Crystal & Space group & Case & Method & Remark & Result & experiment \\
\hline
tetragonal La$_2$Mn$_3$ZnSn$_4$ & P$\bar{4}$m2, #115 & lattice fixed to that of La$_2$Mn$_3$ZnGe$_4$ & BEEF-vdW & - & density of states within about 0.2 eV of the Fermi energy 0.663 states/eV per atom; spin polarization P close to the Fermi level -30.86 %; largest local magnetic moment (spin contribution) 2.888 μB & - \\
In2Au4BiSb & Amm2 & - & PET-OMAD-S (machine-learned potential) & - & volume per atom 21.7 Å3/atom & - \\
cubic perovskite CsMnCl$_3$ & - & - & GGA-PBEsol & - & volume per atom 25.1 Å3/atom & CsMnCl3 (R3m): volume 28.11 Å³/atom (diffraction) \\
trigonal Cs$_2$NaMnH$_6$ & P$\bar{3}$m1, #164 & -3% equibiaxial strain in (0001) & MACE-MPA-0 (machine-learned potential) & - & elastic strain energy 5.435 meV/atom; mean in-plane stress σ$_∥$ (positive = tensile) -1.481 GPa & - \\
21R-SiC & - & [1$\bar{1}$00], [11$\bar{2}$0] shear strain component = +2.25% & GGA-PBEsol & - & m$_h$* (harmonic average over directions) 0.673 m_0; elastic strain energy 3.101 meV/atom; τ 4.266 GPa & unstrained SiC (α, P63mc): hole mass 1 m_e (weighted average) \\
rhombohedral Ca$_4$As$_2$HBr & R3m, #160 & R3m ordering, 20% unlike pairs & HSE & - & calculated E$_{gap}$ 2.03 eV & - \\
cubic Ba$_2$GaVO$_6$ & Fm$\bar{3}$m, #225 & - & HSE & - & formation energy per atom -2.57 eV atom⁻¹ & - \\
Ta2MoCo6Al3 & P4/mmm & - & MACE-MPA-0 (machine-learned potential) & without LO-TO splitting & top zone-centre optical mode 317 cm^-1 & - \\
rhombohedral NaScTe$_2$ & R$\bar{3}$m, #166 & - & r²SCAN & - & elastic-constant Debye temperature T$_D$ 236.7 K & - \\
triclinic HfTi$_7$O$_{16}$ & P1, #1 & - & r²SCAN & - & volume per atom 11.0 Å3/atom & - \\
Nb7Cr & I4/mmm & - & GFN1-xTB (tight binding) & - & isotropic shear modulus μ (Hill approximation) 41.08 GPa; Hill-averaged Young's modulus 110.8 GPa; elastic constant C$_{11}$ 181.8 GPa; elastic constant C$_{12}$ 81.87 GPa; elastic constant C$_{13}$ 100.9 GPa; elastic constant C$_{33}$ 166.8 GPa & - \\
cubic Xe & Im$\bar{3}$m, #229 & - & HSE06+D3 & - & unit cell dimension a 5.266 Å; mass per unit volume 2.985 g/cc; mean distance to the closest neighbouring atom 4.561 Å; shortest Xe nearest-neighbour distance 4.561 Å; maximum first-shell bond length around xenon 4.561 Å & Xe (solid, Fm-3m): density 3560 kg/m³ (solid) \\
tetragonal MnRh$_2$Ge$_4$ & P4/mmm, #123 & - & r²SCAN & - & bulk modulus B 166 GPa & - \\
monoclinic ReMoVSe$_5$Te & Cm, #8 & - & HSE06+D3 & - & unit cell dimension a 16.41 Å; b 3.276 Å; lattice constant c 7.719 Å; mass per unit volume 7.582 g/cc; mean distance to the closest neighbouring atom 2.488 Å; β (conventional cell) 115.4 degrees & - \\
V2Cu & Fmmm & +0.8% biaxial strain in the (001) plane & MACE-MPA-0 (machine-learned potential) & - & volume per atom 12.9 Å3/atom & - \\
monoclinic B$_6$As$_5$Sb & Cm, #8 & - & GFN1-xTB (tight binding) & - & calculated E$_g$^dir 1.273 eV & - \\
cubic TiMnFePt & F$\bar{4}$3m, #216 & - & rVV10 & - & volume per atom 14.2 Å3/atom & - \\
hexagonal SrSi$_4$O$_9$ & P$\bar{6}$c2, #188 & - & r²SCAN & - & volume per atom 11.9 Å3/atom & - \\
monoclinic Mg$_2$Zn$_2$TeS$_3$ & Cm, #8 & - & GLLB-SC & - & electron effective mass 0.21 m_0 & - \\
triclinic C$_{10}$H$_{12}$N$_2$O$_8$S$_2$ & P$\bar{1}$, #2 & - & HSE06+D3 & - & calculated E$_g$^dir 5.220 eV & - \\
Ti3W3Al2C4 & P3m1 & - & r²SCAN & - & formation energy per atom -0.59 eV atom⁻¹ & - \\
monoclinic Cu$_4$ZnHgSn$_2$Se$_6$Te$_2$ & Cm, #8 & uniaxial [010] strain of -1.5% & GGA-PBEsol & - & volume per atom 24.6 Å3/atom & - \\
triclinic C$_{16}$H$_{16}$N$_2$Te$_4$ & P$\bar{1}$, #2 & - & HSE06+D3(BJ) & - & calculated E$_g$^dir 1.127 eV & - \\
V2ReS6 & Cm & - & r2SCAN+D3(BJ) & - & shortest V nearest-neighbour distance 2.333 Å; maximum first-shell bond length around vanadium 2.336 Å & - \\